{"formula": "Bi3 Y5", "sg": "P6_3/mcm, #193", "xc": "r2SCAN+rVV10", "volume per atom [Å3/atom]": 29, "lab value": "Bi3 Y5 (Pnma): volume 28.87 Å³/atom (diffraction)"}
{"formula": "Ag3 Ca4 In1", "sg": "R-3m, #166", "xc": "DFT-LDA", "magnetization M [μB per atom]": 0.0}
{"formula": "Co1 Fe6 Si1", "sg": "R-3m, #166", "xc": "r2SCAN meta-GGA", "formation energy [eV/atom]": -0.2}
{"formula": "Cu2 P2 Th1", "sg": "P-3m1, #164", "xc": "r2SCAN meta-GGA", "magnetization M [μB per atom]": 0.0}
{"formula": "Ca3 N4 U1", "sg": "I4/mmm, #139", "xc": "HSE06 hybrid DFT", "calculated E_gap [eV]": 2.5}
{"formula": "Bi1 Ca1 O3", "sg": "R3, #146", "xc": "r2SCAN+rVV10", "calculated E_gap [eV]": 2.0}
{"formula": "Mg15HgTe8S8", "sg": "C2", "case": "(201) surface", "xc": "r2SCAN meta-GGA", "γ_surf [J m⁻²]": 0.5}
{"formula": "Cu16 Fe1 La7 O32", "sg": "C2, #5", "xc": "HSE06 hybrid DFT", "D_calc [g/cm^3]": 6.47, "formation energy with respect to competing phases [meV per atom]": 49}
{"formula": "Gd2 Hg1 O4", "sg": "P-3m1, #164", "xc": "r2SCAN meta-GGA", "K_0 [GPa]": 116}
{"formula": "MgNbFe4", "sg": "F-43m", "xc": "r2SCAN meta-GGA", "average energy of a set of vacancies [eV]": 2.45}
{"formula": "scheelite-type CaSeO4", "xc": "HSE06 hybrid DFT", "calculated E_gap [eV]": 5.9}
{"formula": "Ge3 Ru2", "sg": "Pbcn, #60", "case": "Cl_i", "xc": "r2SCAN meta-GGA", "remark": "may include the filling of a band, for that concentration alone, with the framework broken", "binding energy for single-Cl insertion [eV]": -4.50}
{"formula": "Ge1 Hg2 Se4", "sg": "I-4, #82", "xc": "G0W0 from r2SCAN (with r2SCAN's spin-orbit coupling added)", "calculated lowest direct energy gap at the G0W0 level including spin–orbit interaction [eV]": 1.23, "calculated difference between the direct and fundamental band gaps (G0W0+SOC) [eV]": 0.00}
{"formula": "O4 Sr5(310) slab", "sg": "I4/m, #87", "xc": "r2SCAN meta-GGA", "γ_surf [J m⁻²]": 0.4}
{"formula": "Mn1 Si6 V2", "sg": "C222, #21", "xc": "r2SCAN meta-GGA", "remark": "the magnetic order is undecided", "maximum on-site magnetic moment [μ_B]": 1.19, "saturation magnetization [T]": 0.10, "spin polarization ratio at the Fermi energy (absolute value) [%]": 83, "energy of the lowest non-ferromagnetic order relative to the ferromagnetic state [meV per magnetic atom]": 21}
{"formula": "Cs12 F28 Ir3 V1", "sg": "Immm, #71", "xc": "r2SCAN meta-GGA", "remark": "the magnetic order is undecided", "magnetization M [μB per atom]": 0.1}